Computed values

Within LAK, LiAlS2 in R3m (on the lattice of LiAlSe2) (remark: doubtful) is found to have a hole mass (harmonic mean over directions) of 1.190 m_e.
Within GGA-PBE, GaInO3 in Cm is found to have a lattice constant a of 12.88 Å, a lattice constant b of 3.272 Å, a lattice constant c of 6.133 Å, a density of 6.092 g/cm³, a mean distance to the nearest neighbour of 1.963 Å and a β of the conventional cell of 101.3 °.
Within rev-vdW-DF2, Bi2Pb4S5Te2 in R-3m is found to have a formation energy of -0.53 eV per atom.
ordered Hf0.5Zr0.5GeO4 in Pmmm was studied in GGA-PBE, where its computed smallest direct gap equals 0.955 eV.
NiHfSi2 in Pmn21 (+1% biaxial strain in the (001) plane) was studied in CHGNet 0.3.0 (machine-learned potential), where its volume equals 14.4 Å³ per atom.
In4P3As in Cm was studied in GFN1-xTB (tight binding), where its volume equals 26.9 Å³ per atom.
Within GGA-PBEsol, ordered Si0.5Ge0.25Sn0.25 in P-4m2 (+2.4% biaxial strain in the (001) plane) is found to have a computed band gap of 0.00 eV.
alpha-Si3N4 in P31c (+2% biaxial strain in the (0001) plane) was studied in MACE-MPA-0 (machine-learned potential), where its energy relative to the unstrained cell equals 12.52 meV/atom and its mean in-plane stress, positive in tension equals 9.252 GPa.
Sb2AlFeO6 in Pmm2 (on the lattice of Sb2RuFeO6) was studied in GGA-PBEsol, where its largest spin moment on one atom equals 3.877 μB.
Within GGA-PBE, InGa3Al2P6 in Cm (+2.4% biaxial strain in the (100) plane, other dimensions held) is found to have a mean electron effective mass of 0.11 electron masses.
Within GGA-PBE, Ni3B in R-3c (on the lattice of Ni3C) is found to have a mean distance to the nearest neighbour of 1.919 Å and a mean distance from the B site to its 6 nearest neighbours of 1.919 Å.
Within PET-MAD-S 1.6 (machine-learned potential), ordered Cd0.5Zn0.5Se0.5Te0.5 in Pmm2 (-2% biaxial strain in the (001) plane) is found to have a lowest optical phonon at the zone centre (negative if imaginary) of 48.36 cm⁻¹.
Within GGA-PBEsol, NbP in I41md is found to have a shear modulus (Hill average) of 115.3 GPa, a Young's modulus (Hill average) of 290.9 GPa, an elastic constant C11 of 347.8 GPa, an elastic constant C12 of 166.9 GPa, an elastic constant C13 of 134.4 GPa and an elastic constant C33 of 279.8 GPa. As measured, it has a C11 of 350 GPa (tetragonal non-centrosymmetric, single crystal, 77 K, ultrasound pulse-echo) and a C33 of 280 GPa (tetragonal, 1.8 K, ultrasound pulse-echo with density).
Within PET-OMat-S (machine-learned potential), InGaSb2 in P3m1 is found to have a volume of 33.4 Å³ per atom.
Within Tersoff (force field), SiGe in Imm2 (+2% biaxial strain in the (001) plane, other dimensions held) is found to have a lowest optical phonon at the zone centre (negative if imaginary) of 114.7 cm⁻¹.
Within GGA-PBEsol, CdHgSTe in P3m1 (+1.6% biaxial strain in the (0001) plane) is found to have an energy relative to the unstrained cell of 3.305 meV/atom and a mean in-plane stress, positive in tension of 1.176 GPa.
Within PET-OMat-S+D3(BJ) (machine-learned potential), InGaAl2P4 in R3m (+0.75% uniaxial strain along [0001]) is found to have a volume of 21.6 Å³ per atom.
Within GGA-PBEsol, CuPtGe2 in Pnnm is found to have a density of states within about 0.2 eV of the Fermi level of 0.344 states/eV per atom.
Within SevenNet-l3i5+D3(BJ) (machine-learned potential), nevskite (BiSe) in P-3m1 (-0.8% biaxial strain in the (0001) plane) is found to have an energy relative to the unstrained cell of 0.549 meV/atom and a mean in-plane stress, positive in tension of -0.387 GPa.
Within MACE-MPA-0 (machine-learned potential), TaY3O7 in C2221 (+3% biaxial strain in the (001) plane) is found to have a volume of 14.3 Å³ per atom. When unstrained TaY3O7 (C2221) is measured, the volume is 13.17 Å³/atom (diffraction).
Al2Ga3InN6 in Cm was studied in SevenNet-0 (machine-learned potential), where its volume equals 12.0 Å³ per atom.
Within GGA-PBE, Sn2BiLiO6 in R3 (at 4 GPa) is found to have a hole mass (harmonic mean over directions) of 1.581 m_e.
SnSiO4 in P21 was studied in r²SCAN (remark: doubtful: it includes the strain energy of another functional's geometry), where its formation energy equals -2.25 eV per atom.
Within SCAN, Co2GeSi in P4/mmm (on the lattice of Ru2GeSi) is found to have a density of states within about 0.2 eV of the Fermi level of 0.315 states/eV per atom, a mean Fermi velocity of 6.013 10⁵ m/s, a spin polarisation near the Fermi level of 10.20 % and a largest spin moment on one atom of 0.993 μB.
Si4C3Ge in P63mc (-4.5% uniaxial strain along [0001], other dimensions held) was studied in PW91, where its computed band gap equals 0.00 eV.
Within GGA-PBEsol, ScCu2InO4 in P2/m (-4.5% uniaxial strain along [100], other dimensions held) (remark: doubtful) is found to have a hole mass (harmonic mean over directions) of 1.046 m_e.
Within PET-MAD-S 1.6 (machine-learned potential), YLaO3 in P3m1 (+3% biaxial strain in the (0001) plane, other dimensions held) is found to have a lowest optical phonon at the zone centre (negative if imaginary) of 94.74 cm⁻¹.
Within DFT-LDA, Ga2PAs in P3m1 (P3m1 order with 17% unlike pairs) is found to have a formation energy of -0.34 eV per atom.
GaTlTe2 in I4/mcm (-4.5% uniaxial strain along [001]) was studied in MACE-MPA-0 (machine-learned potential) (remark: without LO-TO splitting), where its highest zone-center phonon frequency equals 208 cm⁻¹.
ZnPbTe2 in I4/mcm was studied in HSEsol, where its computed band gap equals 0.30 eV.
Hf4Zn3SnO12 in Im-3 (+1.6% uniaxial strain along [110]) was studied in PET-OMat-S (machine-learned potential), where its energy relative to the unstrained cell equals 1.856 meV/atom and its uniaxial stress, positive in tension equals 3.053 GPa.
A nanosheet of InBiTe3 was studied in HSE03 (remark: doubtful), where its electron affinity equals 4.67 eV.